DFT results

| Formula | Symmetry | System | Theory | Remark | Result | measured |
|---|---|---|---|---|---|---|
| reaction between surface-bound IrCl3 and SiCl3 yielding IrCl2 and SiCl4 adsorbates on the Si-terminated (011) face of IrSi (axes chosen so that b < a < c) | - | - | harmonic transition-state theory on RPBE//rev-vdW-DF2 | a bond is so stretched that an adsorbate may be little more than its pieces; the barrier may be far too high, as the path may not begin at the reactant's lowest pose; the path may not begin at the reactant's pose; further bonds break past the saddle | log10 of the forward rate constant in s⁻¹ (200 °C, per site at unit coverages) -6.3; log10 of the forward rate constant in s⁻¹ (300 °C, per site at unit coverages) -3.1; log10 of the forward rate constant in s⁻¹ (400 °C, per site at unit coverages) -0.8 | - |
| interstitial O in amorphous In-Ga-Zn oxide (In:Ga:Zn = 1:3:6) | - | at a site where it rests at charge 0 as a peroxide ion, with O bonded to Ga at 1.93 Å, Ga at 1.95 Å, and O bonded to Zn at 1.97 Å, Zn at 2.05 Å | HSE06 (relaxed in HSE06) | a learned potential made the glass; not checked against measurements, and a related check on crystals missed; one site in one model; includes a lasting rearrangement of the glass | effective correlation energy U -0.23 eV | - |
| reaction Ti(CH3CH(CH3)O)3* → Ti(CH3CH(CH3)O)2* + CH3CH(CH3)O* on Al-terminated γ-TiAl(110) | - | - | r²SCAN+rVV10//rev-vdW-DF2 | the same calculation in rev-vdW-DF2 missed its lab check; the energy of spin polarization is rev-vdW-DF2's; the program warned about an electronic state; the slab's lower magnetic state isn't used | activation barrier from the adsorbed reactant 1.05 eV | - |
| NiSi2 | #225 | isolated 3.11 nm thick (111) slab, 30 atomic layers, both faces Si-terminated and cut 0.78 Å above the next Ni layer | RPBE on rescaled r²SCAN geometries | this method missed its lab check on elements' work functions | work function 4.50 eV | - |
| a-HfO2-coated a-Al2O3 | - | Hf atom (bonded to 6 O at 1.99 to 2.61 Å; 3.7 Å from the defect's centre; 0.6 Å into the amorphous HfO2 from the interface) at an O vacancy (charge +1; spin moment 1 μB; 4.1 Å into the amorphous HfO2 from the interface) in a stack | HSE06 | one small model of the interface; includes a wider rearrangement of the stack | intrinsic-atomic-orbital (IAO) charge of Hf (ground state) 1.65 e | - |
| single Ir atom adsorbed on W(100) | - | - | RPBE | the same calculation in r2SCAN+rVV10 missed its lab check on metal adatoms | adsorption energy from the free atom (negative if bound) -7.350 eV | - |
| a-Ga-Zn-O (cation ratio Ga:Zn = 2:1) | - | O atom (bonded to 3 Ga; 1.75 Å from the defect) at interstitial H (charge +1; as a hydroxyl; nearest metals Ga at 2.4 Å, Zn at 2.5 Å, Zn at 2.5 Å, Ga at 2.7 Å and Ga at 2.8 Å) | r²SCAN | such values missed their lab check; a learned potential made the glass | quadrupole coupling C_Q of ¹⁷O 3.43 MHz; field-gradient asymmetry η 0.79 | - |
| the gas-phase dissociative ionization e⁻ + Mo(NtBu)2Br2 → Mo(NtBu)Br2⁺ + NtBu + 2 e⁻ | - | - | B2GP-PLYP-D3(BJ)//ωB97X-D3(BJ) | not checked against measurements; the double hybrid and the other functionals disagree | thermochemical threshold energy at 0 K 12.72 eV | - |
| 2H-WSe2 (P63/mmc) doped on the Se site to P/(P + Se) = 6.25% (2.0×10²¹ cm⁻³) | - | bulk layered crystal, periodic array of neutral dopants, at the undoped r2SCAN+rVV10 lattice, no spin-orbit coupling | TASK on r²SCAN+rVV10 geometries | not checked against measurements | shift of the valence band edge on doping (aligned at the host's cores) 0.382 eV; spectral weight kept by the valence band edge 76 %; share of the valence band edge on P 14 %; shift of the conduction band edge on doping (aligned at the host's cores) 0.070 eV; spectral weight kept by the conduction band edge 94 %; share of the conduction band edge on P 0.8 % | - |
| MgCl2 bulk phase | R-3m | etch reaction MgCl2(s) + 2 pyridine(g) → MgCl2(py)2(g) (py = pyridine) | ωB97M-V//r²SCAN+rVV10 | only r2SCAN+rVV10 has a lab check's verdict | overall reaction energy per atom removed 0.02 eV | - |
| B33 ZrNi | #63 | r2SCAN structure, axes a < c < b | LAK + Boltzmann transport with a constant mean free path | not checked against measurements; the lattice has imaginary phonons at 295 K in one or more functionals | transverse orbital magnetoresistance Δρ/ρ (averaged over three axes, with field times mean free path at 100 T nm) 1.0 %; transverse orbital magnetoresistance Δρ/ρ (averaged over three axes, with field times mean free path at 1000 T nm) 29 %; longitudinal orbital magnetoresistance Δρ/ρ (averaged over three axes, with field times mean free path at 100 T nm) 0.55 %; longitudinal orbital magnetoresistance Δρ/ρ (averaged over three axes, with field times mean free path at 1000 T nm) 13 % | - |
| the gas-phase dissociation GeMeF⁺ → GeF⁺ + CH3 | - | - | ωB97M-V//ωB97X-D3(BJ) | not checked against measurements | dissociation energy at 0 K 1.19 eV | - |
| amorphous SiO2 slab bearing 4.1 OH per square nanometer of surface | - | cell's unreacted O-H bonds (4, held in place) around the step O-H* + SiPh(OMe)3 → O-SiPh(OMe)2* + MeOH, 1.5 nm² cell | PBEsol Born charges | not checked against measurements; one small patch, and a learned potential made the glass; the product may have lower forms; rough, from few k-points | summed infrared intensity of their stretches (after the step, field normal to the surface) 46 km/mol | - |
| gaseous BBr3(thf) | - | name: tribromo(tetrahydrofuran)boron | B2GP-PLYP-D3(BJ)//ωB97X-D3(BJ) | not checked against measurements | vertical ionization energy 9.27 eV; adiabatic ionization energy 8.81 eV; adiabatic electron affinity (the anion is in loosely held pieces) 0.32 eV; anion vertical detachment energy (the anion is in loosely held pieces) 2.03 eV | - |
| low-density amorphous InGaZnO4 (5.53 g/cm³) | - | Zn atom (bonded to 4 O; 3.30 Å from the defect) at an O vacancy holding two H (charge 0; as two H on metals; the missing O was bonded to 3 In and 1 Ga; nearest metals Ga at 1.9 Å, In at 2.3 Å, In at 2.4 Å, In at 2.8 Å and In at 3.6 Å) | r²SCAN | such values missed their lab check; a learned potential made the glass; includes a lasting rearrangement of the glass | quadrupole coupling C_Q of ⁶⁷Zn -20.9 MHz; field-gradient asymmetry η 0.51 | - |
| reaction Co(iPr-amd)2* → Co(CH3CH(CH2)NC(CH3)NCH(CH3)CH3)(iPr-amd)* + H* on Co(0001) | - | iPr-amd: N,N'-diisopropylacetamidinate | RPBE//rev-vdW-DF2 | may be bound too weakly, as this method favours another spin; the reactant is unbound in this method, so this means little | activation barrier from the adsorbed reactant 1.54 eV | - |
| NbC | #225 | (100) surface, 15.7 Å slab, relaxed in the 1×1 cell, cut between atomic planes 2.24 Å apart, with Nb and C outermost on both sides | r²SCAN | - | work function 3.64 eV | NbC (Fm-3m): work function 4.1 eV |
| reaction RuF5(g) + 9/2 SiHCl3(g) → RuSi(s) + 9/4 SiCl4(g) + 5/4 SiF4(g) + 9/2 HCl(g) | - | - | RPBE//rev-vdW-DF2 | this method missed its lab check, putting depositions too far uphill | electronic reaction energy -7.71 eV; reaction free energy with each gas at 1 bar (200 °C) -8.83 eV; reaction free energy with each gas at 1 bar (300 °C) -9.06 eV; reaction free energy with each gas at 1 bar (400 °C) -9.28 eV | - |
| pair of neutral Co and Re atoms in vacuum | - | lowest electronic state found, relative to the separate atoms | scalar-relativistic LDA | not checked against measurements | interaction energy (0.7 Å apart) 703.5 eV; interaction energy (0.8 Å apart) 389.4 eV; interaction energy (0.9 Å apart) 222.1 eV | - |
| CH3NH2* dissociation to CH3NH* + H* at the (110) surface of molybdenum | - | - | rev-vdW-DF2 | - | N-H distance in the transition state (breaking bond) 1.34 Å; magnitude of the transition state's imaginary frequency (rigid slab) 1271 cm-1; net Bader charge on the adsorbate in the transition state -0.32 e; zero-point correction to the forward barrier -0.20 eV | - |
| Br-adsorbed Cu(111) (θ = 18.2 Br/nm², initially adsorbate-free surface) | - | reaction HBr(g) → Br(surface) + 1/2 H2(g), 0.66 nm² cell | rev-vdW-DF2//r²SCAN+rVV10 | r2SCAN+rVV10 missed its lab check; a rebuilt layer, which a real surface needn't reach | mean reaction energy (from zero up to this coverage) -0.51 eV | - |
| m-HfO2(-111) fluorinated to 18.3 F per nm² | - | ligand transfer F* + SiHCl(CH3)2 → Cl* + SiHF(CH3)2, which hands Cl to a top Hf atom (originally bonded to 5 F and 3 O), 1.31 nm² cell | r²SCAN+rVV10 | this method missed its lab check on barriers; a lower path may exist; the starting site has a lower form; the surface is metastable, as it has a lower form | activation barrier (from the adsorbed state) 1.68 eV; transition-state energy (relative to the separated reactants) 1.02 eV; reverse barrier (from the adsorbed products) 0.53 eV | - |
| free-standing ZrO2 slab (parent phase: polar orthorhombic Pca21, orientation: (101), cation layers: 8) | - | polar axis c, with 3 NH3 taken up on each face per 37 Å² cell | one-shot HSE06 on r²SCAN+rVV10 orbitals and geometries | not checked against measurements; it may have no barrier to the lower form; sensitive to the arrangement of H; only metastable | change in ionisation energy from the bare film (from the bulk band edge, mean of both faces) -1.66 eV | - |
| amorphous In-Ga oxide (In:Ga = 1:2) | - | O atom (bonded to 2 In and 1 Ga at 1.86 to 2.18 Å), defect-free, quenched sample 2 | LAK on r²SCAN geometries | such values missed their lab check; a learned potential made the glass | quadrupole coupling C_Q of ¹⁷O 5.01 MHz | - |
| polar orthorhombic HfO2 (space group 29) with cation-site Mn at 3.12% and compensating O vacancies on 1.56% of the O sublattice | - | stress-free, one quasi-random Hf31MnO63 cell, single domain, axis 1 the long one and 3 along the polarization as counted from fluorite | r²SCAN+rVV10 | not checked against measurements | piezoelectric constant d33 -1.8 pm/V; piezoelectric constant d31 -2.3 pm/V; piezoelectric constant d32 -2.1 pm/V; piezoelectric constant d15 -2.3 pm/V; piezoelectric constant d24 6.6 pm/V; piezoelectric constant d33,f of a clamped film (along c) -3.17 pm/V | - |
| gaseous CFBr3 | - | name: tribromofluoromethane | PBE0-D3(BJ)//ωB97X-D3(BJ) | not checked against measurements | adiabatic ionization energy (the cation is rearranged) 10.10 eV; vertical electron affinity 0.51 eV; adiabatic electron affinity 1.47 eV; anion vertical detachment energy 2.91 eV | - |
| amorphous Ga2O3 | - | O atom (bonded to 3 Ga; 3.67 Å from the defect) at an O vacancy (charge +2; the missing O was bonded to 3 Ga; nearest metals Ga at 2.4 Å, Ga at 2.4 Å, Ga at 3.0 Å, Ga at 3.2 Å and Ga at 3.5 Å) | r²SCAN | such values missed their lab check; a learned potential made the glass; includes a lasting rearrangement of the glass | quadrupole coupling C_Q of ¹⁷O 5.43 MHz; field-gradient asymmetry η 0.82 | - |
| ZnS | #216 | intrinsic stacking fault (ISF) on (111), under 3% compressive strain along the plane's normal, counting the work against that constant stress | r²SCAN | not checked against measurements | fault energy 22.1 mJ/m² | - |
| 3C-SiC | F-43m | Ge on C's site, charge +2, 2 unpaired electrons | PBEsol (partly with r²SCAN force constants) + T-matrix | not checked against measurements; the defect's scattering is probably a little low; a weak resonance can come from the cell's size; leaves out scattering by the defect's spin or reorientation; rough, as its electronic state depends on the k-points | resonant phonon-scattering frequency 4.3 THz | - |
| diamond cubic Si | #227 | C-B pair (C(i)–B(Si)), charge 0, spin 1/2, about C2v symmetry, nucleus: Si with 4 Si at 2.34 to 2.36 Å, 3.37 Å from the atom with the most spin, mean of 4 alike | DD-PBE0 on HSE06 geometries | - | net spin on the atom (in its Voronoi cell) 0.026 electrons | - |
| TaO(OH)2–OTaO(OH)2 + H3O⁺(aq) (Ta–O acid hydrolysis, Ta2O5 cluster model) | - | 1 further explicit water, etchant at 1 mol/L, hydrolysis | ωB97M-V/SMD//B3LYP-D4 | this method missed its lab check; rough, as its top isn't a saddle; the metal has fewer neighbors than in many solids, so may react far more easily than its film; the metal may hold too few waters; with so few waters the separated reactants lie too high, so the etchant seems too reactive; ωB97M-V's barriers on metals are below measured ones; forms with a further bridge, which can be much lower, were left out | Gibbs energy barrier at 25 °C (largest rise from the reactants or any minimum reached first) 58.2 kJ/mol; log10 of the Eyring rate per bond in s⁻¹ (25 °C, 1 mol/L of etchant) 2.6 | - |
| a-In-Zn-O (cation ratio In:Zn = 1:3) | - | Zn atom (bonded to 5 O at 1.92 to 2.33 Å), defect-free, quenched sample 3 | HSE06 on r²SCAN geometries | such values missed their lab check; a learned potential made the glass | quadrupole coupling C_Q of ⁶⁷Zn 19.7 MHz | - |